First-principles data

Compound	Space group	Method	Result	measured
C49 titanium disilicide	-	DFT (LDA)	volume per atom 14 Å³ per atom	TiSi2 (Fddd): volume 14.14 Å³/atom (diffraction)
SnZnSSe	No. 160	MACE-MPA-0 (machine-learned potential)	E_f -0.5 eV atom⁻¹	-